Computed values

scandium tantalum oxide (ScTaO₄) (Cmmm) was studied in SevenNet-0 (machine-learned potential) (remark: without LO-TO splitting), where its maximum zone-center phonon frequency (no LO-TO splitting) equals 764 cm⁻¹.
Within GFN1-xTB (tight binding), SiSn (R-3m) (+2% biaxial strain in the (11-20) plane) (remark: without LO-TO splitting) is found to have a maximum zone-center phonon frequency (no LO-TO splitting) of 464 cm⁻¹.
titanium tungsten oxide (TiWO₅) (I4mm) was studied in PET-OMAD-S (machine-learned potential) (remark: without LO-TO splitting), where its maximum zone-center phonon frequency (no LO-TO splitting) equals 1010 cm⁻¹.
L12 Ni₃Cu (pressure: 8 GPa) was studied in GGA-PBE (remark: without LO-TO splitting), where its maximum zone-center phonon frequency (no LO-TO splitting) equals 334 cm⁻¹.
ordered Hg₀.₅Zn₀.₅S (R3m) was studied in PET-OMAD-S (machine-learned potential) (remark: without LO-TO splitting), where its maximum zone-center phonon frequency (no LO-TO splitting) equals 323 cm⁻¹.
In experiments on unstrained C (graphite, P63/mmc), the highest zone-centre phonon is 1587 cm⁻¹ (single crystal, E1u mode, infrared-active). Within DFT-LDA, graphite (C) (P63/mmc) (+3% biaxial strain in the (0001) plane) (remark: without LO-TO splitting) is found to have a maximum zone-center phonon frequency (no LO-TO splitting) of 1390 cm⁻¹.
Within PET-OMat-S (machine-learned potential), TaW6Mo (R-3m) (remark: without LO-TO splitting) is found to have a maximum zone-center phonon frequency (no LO-TO splitting) of 227 cm⁻¹.
In experiments on InSb (zinc blende, F-43m), the highest zone-centre phonon is 180 cm⁻¹ (Raman spectroscopy). Within AM05, wurtzite InSb (remark: without LO-TO splitting) is found to have a maximum zone-center phonon frequency (no LO-TO splitting) of 179 cm⁻¹.
InBPSb (Pmm2) was studied in GGA-PBEsol (remark: without LO-TO splitting), where its maximum zone-center phonon frequency (no LO-TO splitting) equals 763 cm⁻¹.
Within PBE+D3(BJ), 1T-TiSe₂ (+1% (0001) biaxial strain, out-of-plane dimension fixed) (remark: without LO-TO splitting) is found to have a maximum zone-center phonon frequency (no LO-TO splitting) of 305 cm⁻¹.
Within PBE+D4, As₂SeTe₂ (R3m) (remark: without LO-TO splitting) is found to have a maximum zone-center phonon frequency (no LO-TO splitting) of 211 cm⁻¹.
lead zinc telluride (PbZnTe₂) (P4̄m2) (in the HgZnTe₂ lattice) was studied in PET-MAD-S 1.6+D3(BJ) (machine-learned potential) (remark: without LO-TO splitting), where its maximum zone-center phonon frequency (no LO-TO splitting) equals 220 cm⁻¹.
Within r2SCAN meta-GGA, an isolated sheet of lead selenide (PbSe) (remark: without LO-TO splitting) is found to have a maximum zone-center phonon frequency (no LO-TO splitting) of 181 cm⁻¹.
Within SevenNet-0 (machine-learned potential), silver gold oxide (AgAuO) (P4/mmm) (remark: without LO-TO splitting) is found to have a maximum zone-center phonon frequency (no LO-TO splitting) of 440 cm⁻¹.
Within rigid-ion Morse (force field), magnesium zirconium tin oxide (Mg₂ZrSnO₆) (Fm3̄m) (remark: without LO-TO splitting) is found to have a maximum zone-center phonon frequency (no LO-TO splitting) of 1008 cm⁻¹.
strontium calcium cadmium arsenide (SrCaCd₄As₄) (C2/m) was studied in PET-OMAD-S (machine-learned potential) (remark: without LO-TO splitting), where its maximum zone-center phonon frequency (no LO-TO splitting) equals 190 cm⁻¹.
When AgGaS2 (I-42d) is measured, the highest zone-centre phonon is 368.3 cm⁻¹ (E(TO) mode). Within r2SCAN meta-GGA, chalcopyrite AgGaS2 (I-42d) (remark: without LO-TO splitting) is found to have a maximum zone-center phonon frequency (no LO-TO splitting) of 359 cm⁻¹.
Within MACE-MPA-0 (machine-learned potential), hafnium niobium tungsten carbide (HfNbWC₃) (P3m1) (remark: without LO-TO splitting) is found to have a maximum zone-center phonon frequency (no LO-TO splitting) of 607 cm⁻¹.
YAlN2 (R-3m) was studied in GGA-PBE (remark: without LO-TO splitting), where its maximum zone-center phonon frequency (no LO-TO splitting) equals 609 cm⁻¹.
magnesium mercury zinc telluride (Mg₃Hg₂ZnTe₆) (P3m1) was studied in PET-MAD-S 1.6 (machine-learned potential) (remark: without LO-TO splitting), where its maximum zone-center phonon frequency (no LO-TO splitting) equals 281 cm⁻¹.
Within MACE-MPA-0+D3(BJ) (machine-learned potential), ordered In₀.₇₅Ga₀.₂₅P (P4̄m2) (+1.6% (001) biaxial strain, out-of-plane dimension fixed) (remark: without LO-TO splitting) is found to have a maximum zone-center phonon frequency (no LO-TO splitting) of 336 cm⁻¹.
Experiment gives NaFeAs (P4/nmm) a highest zone-centre phonon of 281 cm⁻¹ (single crystal, polarised Raman scattering). Within PET-OMat-S (machine-learned potential), sodium iron arsenide (NaFeAs) (P4/nmm) (remark: without LO-TO splitting) is found to have a maximum zone-center phonon frequency (no LO-TO splitting) of 276 cm⁻¹.
As measured, unstrained GaAs (F-43m) has a highest zone-centre phonon of 269.1 cm⁻¹ (polycrystal, 295 K, micro-Raman). gallium arsenide (GaAs) (-1% uniaxial strain parallel to [111]) was studied in vdW-DF-cx (remark: without LO-TO splitting), where its maximum zone-center phonon frequency (no LO-TO splitting) equals 266 cm⁻¹.
Within GGA-PBEsol, Al₄P₃N (P4̄3m) (remark: without LO-TO splitting) is found to have a maximum zone-center phonon frequency (no LO-TO splitting) of 518 cm⁻¹.